tetragonal LaScOS2 (P4/nmm, No. 129) was studied in MS0, where its volume equals 20.5 Å³/atom.
trigonal Be3Zn3S4Te2 (P3m1, No. 156) was studied in PET-OMat-S (machine-learned potential), where its volume equals 20.1 Å³/atom.
Within r2SCAN+rVV10, tetragonal PtRhNiAl3 (P4mm, No. 99) (uniaxial strain ε = +2.4% along [110]) is found to have a volume of 13.1 Å³/atom.
Within hybrid DFT (HSE06), B2 VRu (Pm-3m) is found to have a volume of 13.1 Å³/atom. Measurements on it find a volume of 13.37 Å³/atom (diffraction).
BaSr2MgTe4 (P2/m) (P2/m order with 46% unlike pairs) was studied in DFT-PBEsol, where its volume equals 35.3 Å³/atom.
monoclinic GeH3BCl5PSi (P2_1/m, No. 11) (under 1 GPa pressure) was studied in rVV10, where its volume equals 21.3 Å³/atom.
Within DFT-PBEsol, rhombohedral ordered Cd0.8Zn0.2O (R3m, No. 160) (under 2 GPa pressure) is found to have a volume of 15.1 Å³/atom.
Within DFT-PBEsol, In5AlGa2PAs7 (Pm) is found to have a volume of 25.7 Å³/atom.
Within PET-OMat-S (machine-learned potential), monoclinic ZrW2NbC4 (C2/m, No. 12) is found to have a volume of 11.3 Å³/atom.
Within r2SCAN+D3(BJ), trigonal ordered Hf0.2Ti0.8S2 (P-3m1, No. 164) is found to have a volume of 19.7 Å³/atom.
monoclinic VFe5S8 (Pm, No. 6) (under 5 GPa pressure) was studied in DFT (r2SCAN), where its volume equals 14.6 Å³/atom.
monoclinic K2Se5 (C2/m, No. 12) was studied in hybrid DFT (HSE06), where its volume equals 29.7 Å³/atom.